Calculated properties

formula  symmetry  system  theory  remark  result  observed
amorphous 2:1:3 indium-gallium-zinc oxide  -  In atom (bonded to 6 O at 2.05 to 2.38 Å), defect-free, quenched sample 1  HSE06 on r2SCAN geometries  such values missed their lab check, which had only other elements; a learned potential made the glass; the sign means little, as η is near 1  indium-115 quadrupolar coupling C_Q -323 MHz  -
monolayer MoS2, with one top S in 16 missing  -  etch step HF(g) → F (on 1 Mo) + H (on 2 Mo) (HF splitting its H-F bond, starting over Mo and S), 1.40 nm² cell  transition-state theory on rev-vdW-DF2//r2SCAN+rVV10  not checked against measurements  log10 of the reaction rate per free site in s⁻¹ from the gas phase at 1 Torr and 25 °C -0.5; log10 of the reaction rate per free site in s⁻¹ from the gas phase at 1 Torr and 250 °C 0.9; log10 of the reaction rate per free site in s⁻¹ from the gas phase at 1 Torr and 600 °C 1.7; log base 10 of the per-second reaction rate constant of the adsorbed species at 25 °C 5.1; log base 10 of the per-second reaction rate constant of the adsorbed species at 250 °C 7.6  -
gas-phase protolysis Ti(N(CH3)2)3Cp + HCl → Ti(N(CH3)2)2CpCl + HN(CH3)2  -  -  collision theory for hard spheres 5 Å across  not checked against measurements; no saddle was found, and the real rate may be far lower; a second search found a slower path, over a saddle  log10 k<sub>∞</sub> at 100 °C (upper limit, k<sub>∞</sub> in cm³ molecule⁻¹ s⁻¹) -9.4; log10 k<sub>∞</sub> at 200 °C (upper limit, k<sub>∞</sub> in cm³ molecule⁻¹ s⁻¹) -9.4; log10 k<sub>∞</sub> at 300 °C (upper limit, k<sub>∞</sub> in cm³ molecule⁻¹ s⁻¹) -9.3; log10 k<sub>∞</sub> at 400 °C (upper limit, k<sub>∞</sub> in cm³ molecule⁻¹ s⁻¹) -9.3  -
O atom transfer from adsorbed MoOCl<sub>2</sub> to the Si-terminated (112) surface of tetragonal MoSi<sub>2</sub>, leaving MoCl<sub>2</sub>*  -  -  r2SCAN+rVV10//rev-vdW-DF2  the same calculation in rev-vdW-DF2 missed its lab check  activation energy (E<sub>a</sub>) relative to the adsorbed reactant state 0.33 eV  -
TiAlN<sub>2</sub>  I4<sub>1</sub>/amd, #141  nitrogen-vacancy-assisted migration of nitrogen-site platinum, an ordered alloy  optB86b-vdW on r2SCAN geometries  not checked against measurements; activation energies built on it missed their lab check  E<sub>m</sub> in the (001) plane 3.65 eV; upper bound on the 3D migration barrier 3.84 eV; highest transition-state energy among the impurity hops, referenced to the ground-state impurity–vacancy complex 1.62 eV  -
wurtzite GaN alloyed with Sc at 66.7% of the cation sites  -  stress-free, one quasi-random Sc32Ga16N48 cell, lowest unconstrained path found for polarization reversal in 48 formula units  HSE06 on r2SCAN+rVV10 geometries  not checked against measurements  switching barrier E<sub>b</sub> 6.9 meV per formula unit  -
a-InGaZnO (In:Ga:Zn = 3:1:1) with one O atom replaced by N  -  at an O site originally bonded to In at 2.03 Å, In at 2.06 Å, In at 2.09 Å  HSE06 (relaxed in HSE06)  a learned potential made the glass; not checked against measurements, and a related check on crystals missed; one site in one model  reaction energy for filling the oxygen vacancy with ½N<sub>2</sub> (charge state 0 → -1, Fermi level at the CBM, negative if favorable) 1.51 eV; reaction energy for filling the oxygen vacancy with ½N<sub>2</sub> (charge state +2 → -1, Fermi level at the CBM, negative if favorable) 1.67 eV  -
HfF<sub>4</sub>(ads) on TiN(111) with NH termination, one NH on every next nitrogen lattice site  -  coverage 1.08 per nm², intact  vdW-DF2  not checked against measurements; an idealized termination  E<sub>slab</sub>+ads − E<sub>slab</sub> − E<sub>ads</sub>,free -0.58 eV  -
WSi2  -  step along [1-10] on the (110) surface, C11b structure, unreconstructed, one layer high, from the vicinal (1 1 -1) surface with terraces 7.8 Å wide, lowest-energy edge termination in PBEsol at midway chemical potentials, whose least coordinated atom is Si with 5 neighbours, with 1 more Si atom per period than the crystal and its terraces would have  r2SCAN+rVV10 on rescaled PBEsol geometries  such dipoles came out smaller than the few measured ones  step dipole moment per repeat unit (positive when it reduces the work function) -0.112 D  -
perovskite SrTiO<sub>3</sub> with 2 In substituting for Ti and 1 O vacancy per 8 formula units  -  lowest arrangement found, stress-free, space group P1, pseudocubic axes a ≤ b ≤ c  DFT (LDA)  the same calculation in r2SCAN+rVV10 missed its lab check; the cell is polar, so this may be a frozen ferroelectric's response; omits the quantum motion that keeps real SrTiO3 non-polar  a-axis soft-mode frequency 163 cm⁻¹; frequency of the soft mode polarized along b 44 cm⁻¹; soft-mode wavenumber along c 44 cm⁻¹; ratio of the soft-mode dielectric strength to the ionic permittivity along a 0.14; b-axis soft-mode contribution normalized to the b-axis ionic dielectric constant 0.17; relative contribution of the soft mode to the lattice dielectric constant along c 0.14  -
transition state of the gas-phase ligand exchange Pt(acac)2 + BH3 → PtH(acac) + BH2OC(CH3)(CHC(CH3)(O))  -  singlet path; acac: acetylacetonate  ωB97X-D3(BJ)  -  d(Pt–O) of the breaking bond 2.01 Å; MBO of the breaking Pt–O bond 0.73; d(B–H) of the breaking bond 1.24 Å; MBO of the breaking B–H bond 0.86; forming Pt–H bond length 2.10 Å; BO_Mayer(Pt–H) of the forming bond 0.12  -
gaseous AlMe(NiPr2)  -  name: (diisopropylamido)(methyl)aluminium  binary-encounter-Bethe (BEB) theory on Hartree-Fock orbitals with an ωB97M-V threshold  not checked against measurements  maximum total electron-impact ionization cross section 24.3 Å²; electron ionization (EI) cross-section peak energy 72 eV  -
isolated slab with 5 metal-atom layers built from bulk non-polar Pbcn ZrO<sub>2</sub> in the (001) orientation  -  indexed on a 5.0 × 5.6 × 5.2 Å cell, bare  one-shot HSE06 on r2SCAN+rVV10 orbitals and geometries  this method missed its lab check; the Pbcn crystal isn't quite a minimum; the k-mesh can miss a band edge  ionisation potential from the bulk valence band maximum at the higher-vacuum-level face 8.82 eV; ionisation energy I from bulk E<sub>v</sub> at the face with lower E<sub>vac</sub> 7.66 eV  -
Mo(110) surface with a 1/2 ML (2×1) oxygen overlayer in threefold sites  -  C atom (in C2H6N; bonded to 3 H and N; one of 2 alike) of reacted Hf(NMe2)4 (split into C6H18HfN3 (on Mo and O) and C2H6N (on Mo)), coverage 0.89 per nm²  PBEsol ΔSCF on r2SCAN+rVV10 geometries  not checked against measurements; other products may be lower  C 1s XPS chemical shift vs. C bonded to 3 H and N in tetrakis(dimethylamido)hafnium vapor with the work function of the adsorbate-free surface added -0.64 eV  -
stepped Si(001)-(2×1) with rebonded SB steps, H-terminated except at the reaction site  -  reaction Si2H6(g) → SiH3* + SiH3* (dissociative adsorption) at the two atoms of the upper terrace's last dimer (bare Si and bare Si), 4.73 nm² cell  transition-state theory on HSE06-D3(BJ)//r2SCAN+rVV10  r2SCAN+rVV10 missed its lab check on barriers  log10 of the reaction rate per free site in s⁻¹ from the gas at 1 Torr and 400 °C 1.1; log10 of the reaction rate per free site in s⁻¹ from the gas at 1 Torr and 600 °C 1.2; log10 of the reaction rate per free site in s⁻¹ from the gas at 1 Torr and 800 °C 1.4; log10 of the reaction rate per free site in s⁻¹ from the gas at 1 Torr and 1000 °C 1.5; log10[k(400 °C)/s⁻¹], starting from the adsorbed state 8.6; log10[k(600 °C)/s⁻¹], starting from the adsorbed state 9.5  -
the gas-phase dissociative ionization e⁻ + HfCl(NH3) → Hf(NH3)⁺ + Cl + 2 e⁻  -  -  PBE0-D3(BJ)//ωB97X-D3(BJ)  not checked against measurements  thermochemical threshold E<sub>th</sub>(0 K) 10.83 eV  -
the reaction Cu(CH3CH(CH2)CH3)* + H* → Cu* + CH3CH(CH3)CH3* on Al-terminated θ-CuAl2(001)  -  -  optB88-vdW//rev-vdW-DF2  this method puts whole depositions too far uphill; the surface itself rearranges  ΔE<sub>rxn</sub> (species adsorbed separately) -0.40 eV  -
Ir  Fm-3m  free-standing 1.09 nm thick (110) film, 8 atomic layers, 300 K, current along [1-10]  RPBE on rescaled r2SCAN geometries  not checked against measurements; a lower magnetic state may have been missed; functionals differ widely on its moments  ballistic conductance normalised to width 23.3 G₀/nm; G<sub>ballistic</sub>/A 1.64 ×10¹⁵ S/m²; per-area ballistic conductance ratio (G/A)/(G/A)_bulk 0.822; conductivity ratio σ/σ<sub>bulk</sub> assuming equal, constant relaxation times 0.562  -
polar dissociation of an isolated BH(NH<sub>2</sub>)<sub>2</sub> molecule to BH(NH<sub>2</sub>)⁺ and NH<sub>2</sub>⁻ by electron impact  -  -  PBE0-D3(BJ)//ωB97X-D3(BJ)  not checked against measurements  thermochemical threshold E<sub>th</sub>(0 K) 11.89 eV  -
the gas-phase dissociation IrMe(CO) → Ir(CO) + CH3  -  -  PBE0-D3(BJ)//ωB97X-D3(BJ)  not checked against measurements  BDE(0 K) 2.38 eV  -
amorphous SiO<sub>2</sub> surface bearing 4.1 OH groups per nm²  -  reaction O-[C5H15N2Si]* + Hf(NMe2)4 → O-Hf(NMe2)3* + [C5H15N2Si]NMe2 (Hf(NMe2)4 = tetrakis(dimethylamido)hafnium) at a full inhibitor layer of tris(dimethylamino)(methyl)silane (bound by SiMe(NMe2)3 + H* → SiC5H15N2* + C2H7N; 1.4 per nm²), 1.45 nm² cell  optB88-vdW//r2SCAN+rVV10  not checked against measurements; one patch of a glass that a learned potential made; the slab has a lower form  reaction energy from the separated reactants to the adsorbed products -0.47 eV  -
CH<sub>2</sub>CH(a) → CH<sub>2</sub>C(a) + H(a) on the Ni(111) facet  -  -  rev-vdW-DF2  not checked against measurements  ΔE<sub>rxn</sub> (species adsorbed separately) -0.34 eV  -
the gas-phase dissociative electron attachment e⁻ + 1-C6H12 → CH3CH2CH2CHCHCH2⁻ + H  -  parent molecule: 1-hexene  ωB97M-V//ωB97X-D3(BJ)  not checked against measurements  thermochemical threshold E<sub>th</sub>(0 K) 3.04 eV  -
an extra Mg atom in hydrogenated amorphous silicon nitride (SiN:H) with 20% H  -  charge 0, mean over cells' lowest sites  DFT (r2SCAN)  the glass is a bond-switching model; the guest binds to a flaw of the glass in some cells  Q<sub>B</sub>(Mg) 1.73 e; spin moment of the whole cell (N↑ − N↓) 0 μB  -
hydroxylated m-HfO<sub>2</sub>(001) slab with 7.6 bridge-bonded OH per nm² of surface  -  Hf atom (in C8H25HfN4; bonded to 4 N, and to 2 O of the surface) of reacted Hf(NMe2)4 (turned into C8H25HfN4 (with H from the slab, on Hf and O)), coverage 0.95 per nm²  HSE06 ΔSCF on r2SCAN+rVV10 geometries  its lab check passed, but had no case like this; other products may be lower; less sure for a transition metal in a compound  Hf 4f7/2 relative binding energy (substrate line set to zero) -0.26 eV  -
Rh(CH2CHCH2)3 adsorbed on Rh(111)  -  -  r2SCAN+rVV10//rev-vdW-DF2  the same calculation in rev-vdW-DF2 missed its lab check on binding energies; the slab's lower magnetic state isn't used  adsorption free energy in the harmonic approximation at 200 °C and 10 Pa -0.31 eV; adsorption free energy in the harmonic approximation at 300 °C and 10 Pa -0.04 eV; adsorption free energy in the harmonic approximation at 400 °C and 10 Pa 0.23 eV  -
monoclinic ZrO2(010) between TiN(001) electrodes  -  O atom (bonded to 3 Zr at 2.13 to 2.35 Å and 1 Ti at 2.15 Å; 2.2 Å into the monoclinic ZrO2(010) from the electrode's outer plane) in a stack  PBEsol ΔSCF on r2SCAN geometries  atoms' shifts narrowly missed their lab check; one small model of the interface; the stack has a lower, rebuilt form; the stack's own moments are left out; the oxide's binding energies are probably too high  BE(O 1s) from the Fermi level after calibration against a single measured line 531.23 eV  -
hydrolysis of the Si–Br bond of SiH<sub>3</sub>-Br in water  -  3 further explicit waters, in pure water, associative path  PBE0-D3(BJ)/SMD//B3LYP-D4  this method missed its lab check; no saddle was found, so a constrained structure stands in for it; in ωB97M-V/SMD it lies below a neighboring minimum, so is no barrier from that side  free energy of the Si–O bond-forming transition state TS1 relative to the isolated reactants at 25 °C 19.1 kJ mol⁻¹  -
NbAu<sub>2</sub>  P6/mmm, #191  -  RPBE  the lattice has imaginary phonons at 295 K in one or more functionals  lattice constant a 4.721 Å; lattice constant c 2.782 Å  a = 4.61, c = 2.72 Å (diffraction)
Ga:Hf<sub>0.5</sub>Zr<sub>0.5</sub>O<sub>2</sub> in the antipolar Pbca phase, 6.25 cation% Ga, with compensating V_O on 1.56% of O sites  -  clamped to the polar phase's (001) plane at +1% biaxial strain, in its own lowest orientation, one quasi-random Hf15Zr15Ga2O63 cell  DFT (r2SCAN)  not checked against measurements  minimum pseudocubic lattice parameter 4.978 Å; median of the three pseudocubic lattice parameters 5.089 Å; longest pseudocubic axis 5.316 Å  -
gas-phase dissociative ionization e⁻ + ZnCpCl → ZnCp⁺ + Cl + 2 e⁻  -  -  ωB97M-V//ωB97X-D3(BJ)  not checked against measurements  thermochemical threshold E<sub>th</sub>(0 K) 11.86 eV  -
gaseous Ge(dmamp)⁻  -  triplet, rearranged, anion of: (1-dimethylamino-2-methyl-2-propoxo)germanium  ωB97M-V//ωB97X-D3(BJ)  -  singlet–triplet electronic energy gap (E<sub>S</sub> − E<sub>T</sub>) 0.48 eV  -